DFT results

According to rVV10, ordered Hf0.5Zr0.5PtSe2Te2 (space group C2/m) has a bulk modulus of 41 GPa.

At the DFT-r2SCAN level, PbNbP2O8 (space group C2/m) (on the lattice of BaNbP2O8) shows an average nearest-neighbor distance of 1.672 Å and a mean distance d_avg of the 6 nearest atoms from the Pb site of 2.751 Å.

According to DFT-r2SCAN, fcc Pd ((110) plane strained biaxially by -1.6%) has an electronic density of states near the Fermi level (within about 0.2 eV) of 2.068 states/eV per atom, a ⟨vF⟩ of 3.021 10⁵ m/s, an orientationally averaged unscreened plasma frequency of 7.478 eV, a ρ × λ (directional average) of 4.303 10⁻¹⁶ Ω m², an E_strain of 4.830 meV per atom and a mean in-plane stress σ∥ (positive = tensile) of -3.367 GPa. When unstrained Pd (Fm-3m) is measured, the plasma energy is 5.46 eV (Drude fit by eye to infrared optical constants).

According to CHGNet 0.3.0 (machine-learned potential), AgPbSeF (space group P4/nmm) (-1% biaxial strain in the (001) plane) has a V/N of 20.8 Å^3/atom.

At the DFT-HSE06 level, zinc-blende CdTe (space group F-43m) (+4.5% uniaxial strain along [110], other dimensions held) shows a computed band gap of 1.28 eV. As measured, unstrained CdTe (zincblende, F-43m) has a band gap of 1.49 eV (298 K, direct).

According to DFT-HSE06, zinc molybdenum nitride (ZnMoN2) (space group P63/mmc) ((10-10) plane strained biaxially by +1.5%) has a computed band gap of 0.79 eV.

According to DFT (LDA), barium selenide (BaSe3) (space group P-421m) (uniaxially strained by +1.2% along [100]) has a computed band gap of 0.78 eV. Measurements on unstrained BaSe3 (P-421m) find a band gap of 1.6 eV (powder, optical absorption edge).

At the DFT-PBEsol level, Ba3Sb2O8 (space group R-3m) (remark: without LO-TO splitting) shows a maximum zone-center phonon frequency (no LO-TO splitting) of 750 cm⁻¹.

According to MGGAC, ordered Ga0.75Al0.25P0.5Sb0.5 (space group Cmm2) (+4.5% [001] uniaxial strain, lateral dimensions fixed) has a computed minimum direct energy gap of 1.102 eV.

At the DFT-r2SCAN level, Al2B4N3P3 (space group C222) (-1.5% uniaxial strain along [100]) shows a min. optical phonon freq. at Γ (imag. as negative) of 192.6 cm⁻¹, an average lattice thermal conductivity at 300 K of 33.49 W/m·K and a mean phonon thermal conductivity κph at 300 K, excluding phonon-isotope scattering of 33.82 W/m·K.

According to DFT-r2SCAN, Ga2AlN2P (space group Imm2) has a hole conductivity effective mass (directional harmonic mean) of 0.445 m_e.

At the DFT-HSE06 level, NaBiW2O8 (space group I-4) shows a computed minimum direct energy gap of 4.816 eV. Measurements on NaBiW2O8 (alloy, I41/a) find a band gap of 3.5 eV (300 K, optical transmission).

At the DFT-PBEsol level, GaAl5N6 (space group P3m1) (-1% uniaxial strain along [0001]) shows a computed band gap of 2.82 eV.

At the DFT-PBEsol level, CdZn3S4 (space group R3m) (remark: doubtful) shows a c-axis lattice thermal conductivity at 300 K of 8.016 W/m·K.

At the DFT-r2SCAN level, K2PBr5 (space group C2) shows a formation energy from the elements of -1.22 eV/atom.

At the PBEsol+D3 level, MgZn3Se2STe (space group Cm) shows a me* of 0.12 m_e.

According to TM, IrPdGe (space group P-62m) has a V/N of 14.9 Å^3/atom.

At the DFT-r2SCAN level, barium strontium indium phosphide (Ba2SrIn2P4) (space group C2/m) shows a formation energy from the elements of -1.00 eV/atom.

At the DFT-HSE06 level, Mg3CuGa3Ge2 (space group P-62m) shows a computed band gap of 0.00 eV.

At the DFT (LDA) level, cesium copper bromide (Cs4CuBr3) (space group Cmmm) shows a computed band gap of 2.26 eV.

At the optB88-vdW level, magnesium iridium rhodium germanide (Mg4IrRhGe2) (space group P-6m2) shows a formation energy from the elements of -0.51 eV/atom.

According to DFT-PBEsol, intermetallic TiFe3CoAu (space group R3m) (remark: doubtful) has an electronic density of states near the Fermi level (within about 0.4 eV) of 0.902 states/eV per atom, a spin polarization near the Fermi level of -27.23 %, a shear modulus (VRH average) of 102.4 GPa, a VRH-averaged elastic modulus E of 262.3 GPa, a frequency of the highest optical mode at Γ in the computed cell of 361.7 cm⁻¹ and a highest spin moment of any atom of 1.975 μB.

At the PET-MAD-S 1.6 (machine-learned potential) level, ordered BaAs0.25P2.75 (space group P1) shows a shear modulus (VRH average) of 21.37 GPa, a VRH-averaged elastic modulus E of 54.26 GPa, a frequency of the highest optical mode at Γ in the computed cell of 443.2 cm⁻¹, a mixing energy relative to BaP3 and BaAs3 in the P21/c structure of 2.139 meV per atom, a Poisson's ratio from the Hill-averaged bulk and shear moduli of 0.269 and a speed of sound (longitudinal, polycrystalline) of 4.163 km s⁻¹.

At the DFT-PBEsol level, In2Ga2BAs5 (space group I-4m2) (uniaxially strained by +1.5% along [110]) shows a computed band gap of 0.00 eV.